Simulation summary

Q: What does DFT-PBE give for WPN (P3m1)?
A: The bulk modulus is 241 GPa.

Task: estimate the MACE-MPA-0 (machine-learned potential) result for the W2Ta(001) surface (Fmmm) (13.5 Å thick).
Answer: γ_surf 3.38 J/m²

Q: What does DFT-PBE give for the Ca2N(11-20) surface (R-3m) (5.3 Å thick)?
A: The electron work function is 2.36 eV.
In experiments on Ca2N (R-3m), the work function is 3.5 eV (photoemission).

Q: What does PBE+D3(BJ) give for a sheet of GaSe (P-6m2) (2 layers)?
A: The EA is 3.95 eV.
Measurements on GaSe (phase not stated) find an electron affinity of 3.35 eV.

Task: estimate the DFT-PBEsol result for a neutral Ge vacancy (site 1 of 2) in GeSi2N4 (Pm) (28-atom cell).
Answer: average outward relaxation of the first-neighbor shell around the defect 0.013 Å and largest host-atom relaxation distance 0.180 Å

Q: What does DFT-PBEsol give for the Si3Ge2Sn(11-20) surface (P3m1) (4.0 Å film with H-terminated surfaces)?
A: The nucleus-to-nucleus film thickness excluding hydrogen atoms is 2.198 Å and the d_min (non-H atoms only) is 2.348 Å.

Task: estimate the vdW-DF-cx result for Ag substituting for Si in SnSiO4 (Cmmm) (1 in 4) (remark: doubtful: it includes the strain energy of another functional's geometry).
Answer: ΔE_sub 8.81 eV

Task: estimate the DFT (r2SCAN) result for Li3NaH8O4Cl4 (C2/m) (remark: doubtful).
Answer: directionally averaged hole effective mass (harmonic mean) 1.747 m₀

Task: estimate the DFT-PBE result for InAg2 (R-3m).
Answer: density of states within about 0.2 eV of the Fermi energy 0.331 states/eV per atom and average Fermi velocity 11.03 10⁵ m/s

Task: estimate the RPBE result for rocksalt LuN.
Answer: formation enthalpy -1.81 eV per atom
Experimentally, it has a formation enthalpy of -339 kJ/mol (rock salt).

Task: estimate the DFT (LDA) result for a neutral manganese vacancy defect in MnVB4 (Pmmm) (24-atom host supercell, chemical potentials taken from the elemental phases) (remark: doubtful: it includes the strain energy of another functional's geometry).
Answer: E_f 1.60 eV

Task: estimate the PW91 result for TiZrN (Cmmm).
Answer: density of states within about 0.4 eV of the Fermi energy 0.568 states/eV per atom

Q: What does DFT-PBE give for ZnPd4Mn (P21/m) (remark: not the ground state)?
A: The cell parameter a is 5.434 Å, the unit cell dimension b is 4.150 Å and the c is 7.972 Å.

Q: What does DFT-PBE give for the wurtzite AlN(10-10) surface (10.8 Å thick)?
A: The EA is 3.01 eV.
Experimentally, AlN (wurtzite, P63mc) has an electron affinity of 1.9 eV (298 K).

Task: estimate the MS2 result for the GaPO4(100) surface (I-4) (7.5 Å thick).
Answer: theoretical electronic band gap 3.33 eV
In the lab, bulk GaPO4 (P3121) shows a band gap of 7.1 eV.

Task: estimate the rev-vdW-DF2 result for Sn2SSe3 (Pc).
Answer: theoretical widest DOS gap near the Fermi level E_F 0.469 eV and theoretical energy of the lowest unoccupied state relative to the highest occupied state 0.469 eV

Q: What does PBE+D3(BJ) give for a sheet of alpha-TiBr3 (2L)?
A: The electron work function is 4.96 eV.

Task: estimate the DFT (r2SCAN) result for a sheet of MoSeS (C2/m) (1 layer).
Answer: IP 5.74 eV

Q: What does DFT (r2SCAN) give for an antimony substitutional on sulfur (site 1 of 2) in Mg6S2Se3Te (P3m1) (sublattice concentration 1/6)?
A: The net magnetic moment of the simulation cell (spin only) is 0.903 μ_B and the largest on-site spin moment is 0.209 μ_B.

Task: estimate the DFT (LDA) result for a (110) film of ZnMgO2 (film thickness ~8 Å, {100}-oriented with respect to the parent cubic axes).
Answer: theoretical lowest direct bandgap 2.655 eV

Task: estimate the DFT (LDA) result for the VTaO5(010) surface (P21/m) (7.4 Å thick).
Answer: EA 5.30 eV

Q: What does HSE06@PBE give for the BiTlSeTe(11-20) surface (R3m) (4.4 Å thick)?
A: The EA is 3.29 eV.

Task: estimate the DFT-PBE result for the TiZrHfN3(010) surface (Imm2) (9.0 Å thick).
Answer: mean nearest-neighbor separation 2.148 Å, slab thickness d between the centres of the outermost atoms 6.862 Å and minimum nearest-neighbour distance 2.055 Å

Task: estimate the DFT-PBEsol result for L12 FeNi3.
Answer: net magnetization 1.19 μ_B/atom
Measurements on it find a saturation moment per atom of 1.183 μB (magnetic induction).

Task: estimate the PET-OMat-S (machine-learned potential) result for the (11-20) surface of In2PSb (P3m1) (8.7 Å film).
Answer: γ_surf 0.30 J/m²

Q: What does PBE0@PBE give for monoclinic ZrO2?
A: The theoretical electronic band gap is 6.31 eV.
In experiments on ZrO2 (P21/c), the band gap is 5.5 eV.

Task: estimate the DFT-PBE result for VGe3 (Pm-3n).
Answer: density of states within about 0.4 eV of the Fermi energy 0.586 states/eV per atom, spin polarization around the Fermi energy -16.87 % and largest on-site spin moment 1.655 μ_B

Task: estimate the BLYP result for the TaRhO4(110) surface (I41md) (9.5 Å thick) (remark: doubtful: it includes the strain energy of another functional's geometry).
Answer: γ_surf 1.10 J/m²

Task: estimate the DFT-PBE result for the Sn2Pb2Ga(100) surface (P2/c) (12.2 Å thick).
Answer: density of states within about 0.2 eV of the Fermi energy 0.434 states/eV per atom

Task: estimate the DFT-PBEsol result for t-HfO2.
Answer: theoretical electronic band gap 4.44 eV
In the lab, HfO2 (monoclinic, P21/c) shows a band gap of 5.7 eV.

Q: What does PBE+D3(BJ) give for HfSTe (P21/m)?
A: The cell parameter a is 6.521 Å, the unit cell dimension b is 3.746 Å, the c is 6.468 Å, the mass per unit volume is 7.139 g cm⁻³, the mean nearest-neighbor separation is 2.639 Å and the average distance between Te and its 3 nearest neighbours is 2.889 Å.

Task: estimate the PBE+U result for SrCaTi2O6 (I-42m) (remark: doubtful: it includes the strain energy of another functional's geometry).
Answer: mixing energy relative to CaTiO3 and SrTiO3 in the I4/mcm structure 6.550 meV atom⁻¹